First-principles data

At the rev-vdW-DF2 level, Ti2Nb3Mo3 [Pmm2, #25] (+2.4% (010) biaxial strain) shows a density of states within about 0.2 eV of the Fermi level of 1.292 states/eV per atom. At the LDA level, WTiS3Se [P3m1, #156] (remark: doubtful: it includes the strain energy of another functional's geometry) shows a formation energy of -1.21 eV/atom. According to r2SCAN, Pt6GeSb [I4mm, #107] has a density of states within about 0.2 eV of the Fermi level of 0.665 states/eV per atom. According to PBE+D3(BJ), SbNbBi2I2 [P-6m2, #187] has a volume of 28.4 Å³/atom. According to AM05, TlZnLaMoO6 [F-43m, #216] has an electron effective mass of 1.22 m_e. At the PBEsol level, TiIrSi2 [P2_1/m, #11] (under uniaxial strain of +0.75% in the [001] direction) shows a lattice constant a of 4.636 Å, a lattice constant b of 3.979 Å, a lattice constant c of 6.151 Å, a density of 8.794 g/cm³, a mean distance to the nearest neighbour of 2.427 Å and a shortest distance from Ti to its first shell of neighbours of 2.431 Å. At the PBE level, chalcopyrite AgGaS2 [I-42d] shows a lattice constant a of 5.784 Å, a lattice constant c of 10.68 Å, a density of 4.492 g/cm³, a mean distance to the nearest neighbour of 2.390 Å, a shortest distance from Ga to its first shell of neighbours of 2.332 Å and a longest distance from Ga to its first shell of neighbours of 2.332 Å. In the lab, it shows a = 5.763, c = 10.313 Å (chalcopyrite, single crystal, 298 K, single-crystal x-ray diffraction) and a density of 4.7 g/cm³ (chalcopyrite, 298 K). According to PBE, Ga2AsSb [R3m] (on the lattice of In2AsSb) (remark: doubtful) has a density of states within about 0.2 eV of the Fermi level of 0.067 states/eV per atom. According to PBE, GaAlN2 [P3m1] (-2.4% biaxial strain in the (11-20) plane) (remark: without LO-TO splitting) has a highest zone-center phonon of 782 cm-1. According to PBE, YSc3Al2N6 [Cm] (-0.5% uniaxial strain along [001]) has a volume of 11.5 Å³/atom. According to r²SCAN+rVV10, MgSn3Zn2O6 [P4mm] has a density of states within about 0.4 eV of the Fermi level of 0.125 states/eV per atom. At the PBEsol level, Ba2TiNbS6 [P-3m1] (-0.8% uniaxial strain along [1-100]) shows a lattice constant a of 6.704 Å, a lattice constant c of 5.689 Å, a density of 4.533 g/cm³, a mean distance to the nearest neighbour of 2.615 Å, a shortest distance from Ba to its first shell of neighbours of 3.350 Å and a longest distance from Ba to its first shell of neighbours of 3.434 Å. At the MEAM (force field) level, MnFeNi2 [Pmmm, #47] shows a volume of 11.6 Å³/atom. According to r2SCAN, BiTiO3 [R3m, #160] has a density of 7.971 g/cm³, a mean distance to the nearest neighbour of 2.036 Å, a lattice constant a of 5.618 Å, a lattice constant c of 6.971 Å and a mean distance from the Ti site to its 6 nearest neighbours of 2.001 Å. According to PBE, sphalerite ZnTe (+0.75% (001) biaxial strain) (remark: doubtful) has a static dielectric constant of 12.3. Experiment gives unstrained ZnTe (cubic, F-43m) a static permittivity of 10.4 (300 K). According to PET-MAD-S 1.6 (machine-learned potential), Hg2PbSe2Te [Immm, #71] has a lowest optical phonon at the zone centre (negative if imaginary) of -78.21 cm⁻¹. According to GFN1-xTB (tight binding), beta-Si3N4 (+1.5% [11-20]/[1-100] shear strain) has a hole mass (harmonic mean over directions) of 1.701 m_e, an energy relative to the unstrained cell of 0.643 meV/atom and a shear stress of 1.212 GPa. At the HSE06@PBE level, hexagonal GeSb4Te7 [P-3m1] (-2.4% biaxial strain in the (0001) plane) (remark: doubtful: the step to a band edge, which was taken from another method's bands, may not hold here) shows a calculated smallest direct gap of 0.410 eV. At the r2SCAN level, Cu2PH [P-6m2] (at 6 GPa) shows a lattice constant a of 3.769 Å, a lattice constant c of 4.222 Å, a density of 5.085 g/cm³, a mean distance to the nearest neighbour of 2.111 Å and a mean distance from the Cu site to its 5 nearest neighbours of 2.150 Å. According to B3PW91, SnPbSSe [Pm, #6] (under uniaxial strain of -2.25% in the [010] direction) has a calculated smallest direct gap of 1.776 eV. At the PBE level, Li2Be2CTe [P4mm, #99] (remark: without LO-TO splitting) shows a highest zone-center phonon of 850 cm-1. At the r2SCAN level, Tl2NiVO4 [Imma, #74] shows a magnetic moment of 0.37 μB/atom. At the PET-OMAD-S (machine-learned potential) level, ordered Ge0.5Si0.5O2 [P6_3mc, #186] (P = 10 GPa) shows a volume of 17.7 Å³/atom. At the r2SCAN level, Na2AgI3 [P-3m1] shows a calculated smallest direct gap of 3.134 eV. At the LDA level, zinc-blende SiC shows a lattice constant a of 4.340 Å, a density of 3.258 g/cm³ and a mean distance to the nearest neighbour of 1.879 Å. As measured, it has a = 4.36 Å (3C, 300 K) and a density of 3.2 g/cm³ (β, powder). According to PBE, NaTaO3 [Cmcm, #63] has a calculated smallest direct gap of 3.984 eV. As measured, NaTaO3 (orthorhombic, Pnma) has a band gap of 4.1 eV (direct). At the EAM (force field) level, PtPdAu2 [P2/m, #10] (under uniaxial strain of +0.75% in the [100] direction) shows an energy relative to the unstrained cell of 0.235 meV/atom and a uniaxial stress, positive in tension of 0.635 GPa. According to GLLB-SC, B1 NaI (+2.4% biaxial (110) strain at constant perpendicular cell length) has a calculated band gap of 6.59 eV. In experiments on unstrained NaI (Fm-3m), the band gap is 5.8 eV. At the r2SCAN level, Ru2Co3Ni3 [P-4m2, #115] shows a magnetic moment of 1.31 μB/atom. According to MACE-MPA-0 (machine-learned potential), Mo5B6 [Cmmm, #65] (-3% (001) biaxial strain) has an energy relative to the unstrained cell of 34.58 meV/atom and a mean in-plane stress, positive in tension of -18.59 GPa. At the r2SCAN level, ordered InAs0.5Sb0.5 [P-4m2, #115] (-1.5% (100) biaxial strain) shows an energy relative to the unstrained cell of 4.279 meV/atom and a mean in-plane stress, positive in tension of -1.469 GPa. According to PBEsol, CuGaO2 [Pna2_1, #33] has a lattice constant a of 5.338 Å, a lattice constant b of 6.444 Å, a lattice constant c of 5.423 Å, a density of 5.884 g/cm³, a mean distance to the nearest neighbour of 1.877 Å and a shortest distance from O to its first shell of neighbours of 1.855 Å. Measurements on it find a = 5.46, b = 6.61, c = 5.274 Å (293 K, synchrotron powder X-ray diffraction, on the paper's own axes). Measurements on CuGaO2 (R-3m) find a density of 6.034 g/cm³ (X-ray).